La3Cu2In4 in C2/m
functional: r²SCAN
mean atomic volume: 25.9 Å3/atom

Mg3InSn4 in P4/mmm, #123
functional: r²SCAN
mean atomic volume: 24.4 Å3/atom

BaLaAgSeS2 in Cmcm, #63
functional: r2SCAN+rVV10
mean atomic volume: 27.2 Å3/atom

C16H12F3NO2 in P-1
functional: r2SCAN+rVV10
mean atomic volume: 9.9 Å3/atom

AtCl3 in Cmc21
functional: r2SCAN+rVV10
mean atomic volume: 30.6 Å3/atom

Ca2Cu3AgGe4 in P-4m2, #115
functional: r²SCAN
mean atomic volume: 18.0 Å3/atom

MnAs3O9 in C2221
functional: r2SCAN+U
mean atomic volume: 12.4 Å3/atom

YNi2Ge3 in I4/mmm
functional: r²SCAN
mean atomic volume: 16.3 Å3/atom

SnSi23 in Pm-3n, #223
functional: r²SCAN
mean atomic volume: 22.1 Å3/atom

LaY4Pd5 in P4/mmm, #123
functional: r²SCAN
mean atomic volume: 22.0 Å3/atom

RbFeRuAs2 in I-4m2, #119
functional: r²SCAN
mean atomic volume: 22.0 Å3/atom

LaPt2GaGe in P4/nmm, #129
functional: r²SCAN
mean atomic volume: 19.5 Å3/atom

Ba2GdFeO6 in Fm-3m, #225
functional: r2SCAN+U
mean atomic volume: 14.0 Å3/atom

VIrCuGa in F-43m, #216
functional: r²SCAN
mean atomic volume: 13.3 Å3/atom

Na3Li2AlF9 in P-3m1, #164
functional: r²SCAN
mean atomic volume: 10.6 Å3/atom

Co(H2PO4)2·2H2O in P21/c
functional: r2SCAN+U+rVV10
mean atomic volume: 8.8 Å3/atom
measured: volume = 9.09 Å³/atom (diffraction)

Sr2BiScO6 in P2_1/c, #14
functional: r²SCAN
mean atomic volume: 13.8 Å3/atom

CaPd2Sn in Pmmn, #59
functional: r²SCAN
mean atomic volume: 21.2 Å3/atom

Sr3Pd3In8 in C2/m
functional: r²SCAN
mean atomic volume: 24.5 Å3/atom

VRh3Ge2 in Imma
functional: r²SCAN
mean atomic volume: 13.9 Å3/atom

Zr5Nb in P-62m, #189
functional: r²SCAN
mean atomic volume: 22.5 Å3/atom

CaCd3(CO3)4 in R32, #155
functional: r²SCAN
mean atomic volume: 12.0 Å3/atom

Li2CdPuCl8 in P2/m, #10
functional: r2SCAN+U
mean atomic volume: 24.8 Å3/atom

LaIn7 in Fm-3m, #225
functional: r²SCAN
mean atomic volume: 27.1 Å3/atom

BaPd2PtIn4 in R-3m, #166
functional: r²SCAN
mean atomic volume: 23.5 Å3/atom

C14H20Br2O2 in P2_1/c, #14
functional: r2SCAN+rVV10
mean atomic volume: 9.4 Å3/atom

Na3Dy3PaS8 in R-3m, #166
functional: r²SCAN
mean atomic volume: 24.4 Å3/atom

Ti4Sn(PO4)6 in R-3, #148
functional: r²SCAN
mean atomic volume: 13.0 Å3/atom

Sr4CaS5 in I4/mmm, #139
functional: r2SCAN+rVV10
mean atomic volume: 26.4 Å3/atom

BaCa3Rh in P6_3/mmc, #194
functional: r²SCAN
mean atomic volume: 38.2 Å3/atom

Ca4BiAsI2 in P2/m, #10
functional: r2SCAN+rVV10
mean atomic volume: 32.8 Å3/atom

Ca2TaMoO6 in P2_1/c, #14
functional: r2SCAN+U
mean atomic volume: 12.3 Å3/atom